DFT results

Formula  Symmetry  Case  Functional  Volume [Å³ per atom]  experimental value
Mg4IrAuIn2  P-6m2  -  HSE  20  -
SrPtCl6  R-3m  -  r²SCAN+D3(BJ)  26  -
Pb4ZnS5  I4  -  r²SCAN  25  -
Y2CoIn8  P4/mmm  -  r²SCAN  23  -
YFe2  Fd-3m  -  GGA-PBEsol  15  -
La4O3  I4/mmm  (001) plane strained biaxially by -0.5%  GGA-PBEsol  19  -
Co5Si6  Immm  -  r²SCAN  11  -
K3SeO4F  I4/mcm  -  SevenNet-l3i5 (machine-learned potential)  18  -
In3GaP2As2  Amm2  -  MACE-MPA-0 (machine-learned potential)  27  -
MgHfNbC  P2/m  -  MACE-MPA-0 (machine-learned potential)  17  -
cubic BaZrO3  Pm-3m  starting from the P4/mbm structure  MACE-MPA-0 (machine-learned potential)  15  volume 14.73 Å³/atom (diffraction)
Sc3Pt2In  P4/mmm  -  GGA-PBEsol  19  -
SrCoPdO6  P-31m  ε_[0001] = -2%, uniaxial  PET-OMat-S (machine-learned potential)  13  -
GdCuGe  P63/mmc  -  r²SCAN  20  -
SiH3Cl  Cmc2_1  -  rVV10  15  -
Ti3PtS8  P-3m1  -  rev-vdW-DF2  19  -
Hf3SiO  Cmcm  -  MACE-MPA-0 (machine-learned potential)  16  -
Cr3C2  Pnma  4.5 GPa  r²SCAN  9  Cr3C2 (Pnma) at ambient pressure: volume 8.98 Å³/atom (diffraction)
YHfNO2  I2_12_12_1  20 GPa  PET-OMat-S+D3(BJ) (machine-learned potential)  12  -
Sr3MoO6  P2_1/c  8 GPa  SevenNet-0 (machine-learned potential)  14  -
PtS  P4_2/mmc  (001) plane strained biaxially by -1.5%  rSCAN  18  unstrained PtS (P42/mmc): volume 18.36 Å³/atom (diffraction)
MgAgScSe3  Cm  -  GGA-PBEsol  27  -
PtAg  R-3m  at 7.5 GPa  GGA-PBEsol  15  -
SbTe  Fm-3m  -  GGA-PBEsol  30  -
La3IrNi2Pb3  P-62m  (0001) plane strained biaxially by -2.25%  PET-MAD-S 1.6 (machine-learned potential)  23  -
CdHgZn2S4  I-42m  ε_[001] = +1%, uniaxial  PET-MAD-S 1.6 (machine-learned potential)  23  -
Ba2Cu2BiAs  P-6m2  P-6m2-ordered, unlike-pair fraction 50%  r²SCAN  28  -
CsAuTeSe2  C2/c  -  PET-OMat-S+D3(BJ) (machine-learned potential)  32  -
NbRuFeIn  F-43m  -  LAK  16  -
AlSCl  R3m  ε_[11-20] = -0.8%, uniaxial  HSE06+D3  24  -
Hf2PdSi2  P4/mbm  -  SevenNet-l3i5 (machine-learned potential)  17  -
La2Ru2SnSi  P4mm  -  PET-OMat-S (machine-learned potential)  24  -